When KPbAs (space group P63/mmc) is calculated with PET-OMAD-S (machine-learned potential), the average volume per atom is 34.9 A^3/atom.

We ran PBEsol on InAl$_2$P$_2$Sb (space group No. 119) and found that its average volume per atom is 24.8 A^3/atom.

When InGaN2 (space group R-3m) (-1% biaxial strain in the (0001) plane) is calculated with GFN1-xTB (tight binding), the average volume per atom is 12.5 A^3/atom.

We ran PET-OMAD-S (machine-learned potential) on NaCl-type RbI and found that its average volume per atom is 48.5 A^3/atom. Experiment gives it a volume of 49.47 Å³/atom (diffraction).

We ran PET-OMAD-S (machine-learned potential) on B$_3$PN$_2$ (space group No. 44) and found that its average volume per atom is 7.6 A^3/atom.

When In$_2$NP (space group No. 160) is calculated with PBE, the average volume per atom is 20.9 A^3/atom.

When BeTe (space group F-43m) (-1.6% biaxial strain in the (001) plane) is calculated with PBEsol+D3, the average volume per atom is 21.3 A^3/atom.

We ran LDA on blue gold (AuIn$_2$) and found that its average volume per atom is 22.7 A^3/atom. Experimentally, it has a volume of 22.91 Å³/atom (diffraction).

We ran SevenNet-0 (machine-learned potential) on LiNi$_2$Si (space group No. 225) and found that its average volume per atom is 10.6 A^3/atom.

We ran PET-MAD-S 1.6 (machine-learned potential) on zinc-blende GaAs (space group F-43m) (+2.4% biaxial strain in the (001) plane) and found that its average volume per atom is 23.4 A^3/atom. When unstrained GaAs (F-43m) is measured, the volume is 22.59 Å³/atom (diffraction).

We ran r2SCAN on cuprite (Cu$_2$O) (at p = 4 GPa) and found that its average volume per atom is 12.5 A^3/atom. When Cu2O (Pn-3m) at ambient pressure is measured, the volume is 12.96 Å³/atom (diffraction).

When Sn$_2$CuIn (space group No. 187) is calculated with r2SCAN, the average volume per atom is 23.6 A^3/atom.

When ZnO (space group F-43m) (+2% biaxial strain in the (001) plane) is calculated with WC, the average volume per atom is 11.8 A^3/atom. When unstrained ZnO (P63mc) is measured, the volume is 11.90 Å³/atom (298 K, diffraction).

We ran r2SCAN on B19 MgCd and found that its average volume per atom is 20.8 A^3/atom. When MgCd (Pmma) is measured, the volume is 21.31 Å³/atom (diffraction).

When antifluorite Na2S (space group Fm-3m) is calculated with PET-OMat-S (machine-learned potential), the average volume per atom is 23.6 A^3/atom. Measurements on it find a volume of 23.39 Å³/atom (diffraction).

We ran r2SCAN on SrGa$_4$ (space group No. 139) and found that its average volume per atom is 20.9 A^3/atom. Experiment gives it a volume of 21.19 Å³/atom (diffraction).